Calculated properties

r2SCAN+U run on MgVF₅ in C2/c finished: maximal altermagnetic spin-splitting energy = 0.04 eV, mean altermagnetic spin-splitting energy ⟨ΔE⟩ = 0.010 eV, energy by which the lowest altermagnetic ordering is favored over its best non-AM competitor = 0.0 meV per magnetic atom
r2SCAN run on kesterite-type Cu₂ZnSiTe₄ finished: volume per atom = 26.5 Å3/atom
r2SCAN+U run on MgV₄O₁₀ in P1̄ finished: ΔE_f = -2.46 eV atom⁻¹
r2SCAN+rVV10 run on K₂TeBr₄ in I4/mmm finished: shear elastic modulus = 8 GPa, Young's modulus = 20 GPa
HSE06 run on SrFeSbO₅ in C2/c finished: ΔE_f = -2.03 eV atom⁻¹
r2SCAN run on Zr₅Ge₄ in Pnma finished: volume per atom = 19.4 Å3/atom
r2SCAN run on chalcopyrite CdGeP2 in I-42d finished: ΔE_f = -0.17 eV atom⁻¹; vs measured: formation enthalpy -97.2 kJ/mol
derived from r2SCAN and from AFQMC on cohesion (with the RPA's size correction) run on In₂Ti₂O₇ in C2/m finished: volumetric cohesive energy from auxiliary-field quantum Monte Carlo = 0.4123 eV/Å³
r2SCAN+U run on NiTiTeO₆ in P4₂nm finished: calculated minimum direct band gap = 2.63 eV
r2SCAN+rVV10 run on GdRhZn4 in F-43m finished: volume per atom = 15.4 Å3/atom
r2SCAN run on V3Ga2N in P4132 finished: volume per atom = 11.8 Å3/atom
HSE06 run on α-sodium aluminum hexahydride finished: calculated minimum direct band gap = 4.11 eV
r2SCAN run on Ni2RhP in Cmcm finished: compression modulus = 236 GPa
r2SCAN run on calcium sulfate (CaSO₄) in P6₂22 finished: compression modulus = 66 GPa; vs measured: CaSO4 (Cmcm): bulk modulus 54.9 GPa (295 K, Voigt-Reuss-Hill average of measured elastic constants)
r2SCAN+rVV10 run on Rb₂Th₂Te₅ in Cmce finished: compression modulus = 32 GPa
r2SCAN run on Cu3Au-type TiZn₃ finished: shear elastic modulus = 47 GPa, Young's modulus = 124 GPa